DFT results

r2SCAN gives Ir$_3$Si in I4/mcm, No. 140 an energy of formation of -0.40 eV per atom. Experimentally, Ir3Si (I4/mcm) has a formation enthalpy of -36.7 kcal/mol (298 K).
PBE gives the (111) antifluorite Mg$_2$Pb surface a surface energy of 0.39 J/m².
r²SCAN+rVV10 gives Pb$_2$CdTeO$_6$ in R$\bar{3}$, No. 148 a density-of-states mass of the electrons of 1.27 mₑ, an electron mass in the lightest direction of 0.69 mₑ, an electron mass in the heaviest direction of 1.57 mₑ, an electrons' distance to the next band at their edge of 3.68 eV, a density-of-states mass of the holes of 5.03 mₑ and a hole mass in the lightest direction of 1.60 mₑ.
the study of a defect (r²SCAN+rVV10, against HSE06's band edges) gives H$_\text{i}$ in CsSmS$_2$ in R$\bar{3}$m, No. 166 a defect's formation energy in mid-gap, under the growth that favours it of 1.32 eV.
r2SCAN predicts that Rb$_2$Ti$_2$O$_5$ in C2/m, No. 12 has a density of 3.85 g/cm³, an energy above competing phases of -15 meV/atom and a cohesive energy of 5.68 eV/atom.
r²SCAN+rVV10 predicts that Na$_2$HgCl$_4$ in Pbam, No. 55 has a density of 3.93 g/cm³, an energy above competing phases of 16 meV/atom and a cohesive energy of 2.75 eV/atom.
PBE gives YScNi$_2$ in Fm$\bar{3}$m, No. 225 a volume of 17.7 Å³ per atom.
PBEsol gives SiGe on Ge7Sn at −2.5% strain, with Si–Si pairs a size of the barrier's strain of 1.51 %.
PBEsol gives the cation-first junction between Ga$_3$InAs$_3$Sb and underlying AlGa$_3$Sb$_4$ held at +1% strain a size of the barrier's strain of 5.21 %.
VASP (PBEsol, Makov-Payne) gives fourfold vacancy beside Nb and Sr in HfO2 at Δμ(O) = −4 eV a depth of the first electron of 1.60 eV, a relaxation energy of the first electron of 0.961 eV and a correlation energy U of 0.502 eV.
PBE gives the (100) B1 YN surface a surface energy of 0.98 J/m².
PBE gives the (111) CuZnAs surface in F$\bar{4}$3m, No. 216 a surface energy of 0.19 J/m².
Our DFT code (PBE-D3) predicts that Zn ZIF with CN at position 2 and H at 4 and 5 has a stiffness under even strain of 6.47 GPa, a static permittivity of 2.60 and a density of 1.03 g/cm³.
r²SCAN+rVV10 gives B1 CeP a density of 5.55 g/cm³, an energy above competing phases of -272 meV/atom, a cohesive energy of 5.68 eV/atom and a states at Fermi level of 1.22 per eV per atom. In experiments on CeP (Fm-3m), the density is 5.56 g/cm³ (X-ray).
BEEF-vdW gives LaScPt in I4/mmm an energy of formation of -0.86 eV per atom.
Our DFT code (PBEsol) gives Pt on BO2-ended BaZrO3 at +0% strain, Ru first a dead layer of 0.467 Å of SiO₂ and a work of separation of 3.24 J/m².
learned potential, on a structure that it relaxed and DFT didn't predicts that the (100) surface of BiRhTe in P213 has an adsorption energy of C by a learned potential, which relaxed the structure of 4.39 eV, an adsorption energy of CH3 by a learned potential, which relaxed the structure of 0.89 eV and an adsorption energy of C less that of CH3 by a learned potential, which relaxed the structure of 3.50 eV.
r2SCAN predicts that Ag$_2$Si$_4$O$_9$ in P1, No. 1 has a volume of 15.3 Å³ per atom.
VASP (PBEsol, Makov-Payne) predicts that Al$_{28}$Ga$_{20}$N$_{48}$ doped with selenium has a (+/−) depth of -0.553 eV, a correlation energy U of 1.20 eV and an optical ionisation energy of 0.0876 eV.
PBE gives the (001) BaMo$_2$P$_2$ surface in I4/mmm, No. 139 a surface energy of 0.60 J/m².
r2SCAN gives the (100) surface of PdP2 in C2/c a work function of 5.25 eV.
r²SCAN+rVV10 gives HfWAs4 in Cm a net moment of 0.00 μB per atom.
r2SCAN predicts that the (111) surface of ThB6 in Pm-3m has a surface energy of 1.38 J/m².
r2SCAN gives Li3AgO2 in Iba2 an electronic permittivity by r2SCAN of 4.33.
r2SCAN gives Ru: the Ru(0001) surface with 1 C, 1 Ru and 3 H added, structure 9cf69e an energy from the start of -0.13 eV.
HSE06 gives Li$_3$Bi$_5$I$_{12}$ in R3, No. 146 a calculated least direct gap of 2.53 eV.
r2SCAN predicts that BaSc5Ru4 in P4/nmm has an energy of formation of -0.46 eV per atom.
r²SCAN+D4 gives Cu$_3$TaTe$_2$Se$_2$ in Cmm2, No. 35 a density of 6.75 g/cm³.
r²SCAN+rVV10 predicts that Ca2P2Se6 in R-3 has a volume of 26.8 Å³ per atom. In experiments on Ca2P2Se6 (P21/c), the volume is 24.90 Å³/atom (diffraction).
r2SCAN gives the (111) BaPdH surface in Cmcm, No. 63 a surface energy of 0.25 J/m².
r2SCAN predicts that Al2O3: the α-Al2O3(0001) surface with 2 F, 2 O and 2 H added, structure c6c3c1 has an energy from the start of -1.00 eV.
PBEsol gives C-terminated 3C-SiC(111) covered with 1/3 ML each of As, CN and NC at +1.5% strain a grafting energy of 0.348 eV per site.